Q: What does HSEsol+SOC give for intermetallic CaAg6Pb2 (P4/mmm, No. 123)?
A: The mean atomic volume is 21.5 Å³/atom.

Task: estimate the hybrid DFT (HSE06) result for K2MgCl2I2 (I4/mmm).
Answer: mean atomic volume 32.6 Å³/atom

Q: What does r2SCAN+D3(BJ) give for HfTaSnTe6 (hafnium tantalum tin telluride) (P3m1, No. 156) (-3% uniaxial strain along [1-100])?
A: The mean atomic volume is 29.8 Å³/atom.

Q: What does DFT (r2SCAN) give for Y3TaO7 (yttrium tantalum oxide) (Cmcm, No. 63) (-3% biaxial strain in the (010) plane)?
A: The mean atomic volume is 12.7 Å³/atom.
In the lab, unstrained Y3TaO7 (C2221) shows a volume of 13.17 Å³/atom (diffraction).

Q: What does DFT-PBEsol give for intermetallic Fe2Pt2PdNi2 (C2/m, No. 12)?
A: The mean atomic volume is 12.8 Å³/atom.

Q: What does SG4 give for Sn3HfO8 (tin hafnium oxide) (C222, No. 21)?
A: The mean atomic volume is 13.8 Å³/atom.

Q: What does DFT (r2SCAN) give for intermetallic Co3Pd5 (P4/mmm, No. 123)?
A: The mean atomic volume is 13.6 Å³/atom.

Task: estimate the DFT-PBEsol result for SrCu2GeS4 (P3_221, No. 154).
Answer: mean atomic volume 20.1 Å³/atom
Experimentally, SrCu2GeS4 (P32) has a volume of 20.81 Å³/atom (diffraction).

Q: What does DFT-PBEsol give for Al2GaP3 (aluminum gallium phosphide) (Immm, No. 71)?
A: The mean atomic volume is 16.2 Å³/atom.

Task: estimate the rev-vdW-DF2 result for FeV2S6 (iron vanadium sulfide) (C2/m, No. 12).
Answer: mean atomic volume 16.8 Å³/atom

Task: estimate the hybrid DFT (HSE06) result for Cu5Ge (R32).
Answer: mean atomic volume 12.4 Å³/atom

Task: estimate the SevenNet-l3i5 (machine-learned potential) result for CdHgSSe (Pmm2, No. 25).
Answer: mean atomic volume 28.5 Å³/atom

Q: What does r2SCAN+D3(BJ) give for Ta2SnS2Se4 (P3m1, No. 156)?
A: The mean atomic volume is 23.0 Å³/atom.

Q: What does hybrid DFT (HSE06) give for K4Li2AlGaP4 (I222, No. 23) (at 8 GPa)?
A: The mean atomic volume is 19.5 Å³/atom.

Task: estimate the DFT-PBEsol result for TiW2NiSi4 (titanium tungsten nickel silicide) (Pm, No. 6) (-1.2% uniaxial strain along [010]).
Answer: mean atomic volume 13.5 Å³/atom

Task: estimate the DFT (r2SCAN) result for Mn3FeZn2Al2 (Fmmm).
Answer: mean atomic volume 13.3 Å³/atom

Q: What does optB88-vdW give for Sc3TlC (scandium thallium carbide) (Pm-3m, No. 221)?
A: The mean atomic volume is 18.6 Å³/atom.

Q: What does DFT-PBEsol give for In5Ga3As5Sb3 (R3m, No. 160) (-2.4% biaxial strain in the (0001) plane)?
A: The mean atomic volume is 27.6 Å³/atom.

Q: What does DFT-PBEsol give for intermetallic Pd4AgGa (Cmmm, No. 65)?
A: The mean atomic volume is 14.7 Å³/atom.

Task: estimate the DFT-PBEsol result for ScAgO2 (scandium silver oxide) (P6_3/mmc, No. 194).
Answer: mean atomic volume 13.6 Å³/atom

Task: estimate the PET-OMat-S (machine-learned potential) result for La2FeCuGe2 (lanthanum iron copper germanide) (P-6m2, No. 187).
Answer: mean atomic volume 22.1 Å³/atom

Task: estimate the hybrid DFT (HSE06) result for intermetallic Fe5CoPd2Ni2 (P4/mmm, No. 123) (-1% biaxial strain in the (001) plane) (remark: doubtful: it relaxed to a cell whose proportions differ from the given one's by over 8%).
Answer: mean atomic volume 12.9 Å³/atom

Task: estimate the PET-MAD-S 1.6 (machine-learned potential) result for Ga5AlN3P3 (P3m1, No. 156).
Answer: mean atomic volume 15.4 Å³/atom

Task: estimate the DFT-PBEsol result for intermetallic Y4FeRuCo2 (Pm, No. 6).
Answer: mean atomic volume 20.2 Å³/atom